DFT results

EuSiCO [P3m1] was studied in GGA-PBEsol, where its lattice constant a equals 3.673 Å, its lattice constant c equals 5.423 Å, its density equals 5.452 g/cm³ and its mean distance to the nearest neighbour equals 1.987 Å. Within GGA-PBEsol, GeTiO4 [P312] ((0001) plane strained biaxially by +1%) is found to have an energy relative to the unstrained cell of -0.037 meV/atom and a mean in-plane stress, positive in tension of 0.212 GPa. Within MACE-MPA-0 (machine-learned potential), BaSr2Ge3O9 [P4/mmm] is found to have a formation energy of -2.30 eV/atom. Pb2SbVO6 [Amm2] was studied in DFT-LDA (remark: doubtful: it includes the strain energy of another functional's geometry), where its formation energy equals -1.83 eV/atom. Within GGA-PBEsol, KSbO2 [R-3m] (remark: doubtful: it includes the strain energy of another functional's geometry) is found to have a formation energy of -1.39 eV/atom. Within optB88-vdW, Al4TiC4 [P-3m1] (remark: doubtful: it includes the strain energy of another functional's geometry) is found to have a formation energy of -0.42 eV/atom. Within DFT-LDA, VSnPtSe6 [P3m1] (+1% axial strain in the [11-20] direction) is found to have a density of states within about 0.2 eV of the Fermi level of 0.385 states/eV per atom, a spin polarisation near the Fermi level of 71.96 % and a largest spin moment on one atom of 1.555 μB. Within PBE+U, MnCrNiO4 [Cmcm] is found to have a magnetic moment of 0.71 μB/atom. Within DFT-LDA, PtPd3 [P-6m2] (at a pressure of 2 GPa) is found to have a volume of 14.2 Å³/atom. Within rev-vdW-DF2, PtPdSe2S2 [P-1] (-3% uniaxial strain along [001]) is found to have a longest distance from S to its first shell of neighbours of 2.373 Å. Within rigid-ion Morse (force field), ordered Sn0.25Ge0.75O2 [P2] (-2% axial strain in the [001] direction) is found to have a volume of 9.9 Å³/atom. When Ag (Fm-3m) is measured, the shear modulus is 29 GPa (polycrystal, cast block, average over directions, torsion), the Young's modulus is 76 GPa (fcc, 293 K), the C11 is 124 GPa (single crystal, 300 K), the C12 is 89.7 GPa (single crystal, 293 K, isothermal) and the C44 is 46.5 GPa (single crystal, 300 K). face-centered cubic elemental silver was studied in GGA-PBEsol, where its mean Fermi velocity equals 14.11 10⁵ m/s, its shear modulus (Hill average) equals 35.36 GPa, its Young's modulus (Hill average) equals 96.62 GPa, its elastic constant C11 equals 145.3 GPa, its elastic constant C12 equals 107.8 GPa and its elastic constant C44 equals 53.93 GPa. Within PET-OMat-S (machine-learned potential), Pb2TiSnO6 [I4mm] (at a pressure of 6 GPa) is found to have a volume of 12.9 Å³/atom. layered Li2MnO3 [C2/m] (+1.5% uniaxial strain along [100]) was studied in LAK (remark: not the ground state), where its magnetic moment equals 0.50 μB/atom. ordered Sn0.375Si0.625 [C2/c] (-1.2% axial strain in the [100] direction) was studied in PET-OMat-S (machine-learned potential), where its volume equals 25.5 Å³/atom. Within optB88-vdW, TaSSe [R3m] is found to have a formation energy of -1.08 eV/atom. Within WC, Ni6GaSi [P4/mmm] (+1% axial strain in the [110] direction) is found to have a density of states within about 0.2 eV of the Fermi level of 0.924 states/eV per atom. Within GLLB-SC, InScO3 [R3c] (at a pressure of 15 GPa) is found to have a computed smallest direct gap of 5.741 eV. YH2 [Fm-3m] (on the lattice of LaH2) was studied in TPSS, where its density of states within about 0.2 eV of the Fermi level equals 0.278 states/eV per atom and its mean Fermi velocity equals 5.671 10⁵ m/s. HfZr3Se8 [P-4m2] (at 0.5 GPa) was studied in GFN1-xTB (tight binding), where its computed band gap equals 0.49 eV. BaCaZr2O6 [Pmm2] was studied in MACE-MPA-0 (machine-learned potential), where its lowest optical phonon at the zone centre (negative if imaginary) equals 83.94 cm⁻¹. Within r²SCAN, La2InAl2Sb [Imm2] (-3% biaxial strain in the (001) plane) is found to have a volume of 26.1 Å³/atom. Experimentally, CaSO4 (Cmcm) has a volume of 12.63 Å³/atom (diffraction). Within GGA-PBE, CaSO4 [F-43m] is found to have a volume of 25.9 Å³/atom. Within DFT-LDA, VWO5 [I4mm] (lattice fixed to that of IrWO5) is found to have a density of states within about 0.2 eV of the Fermi level of 0.339 states/eV per atom.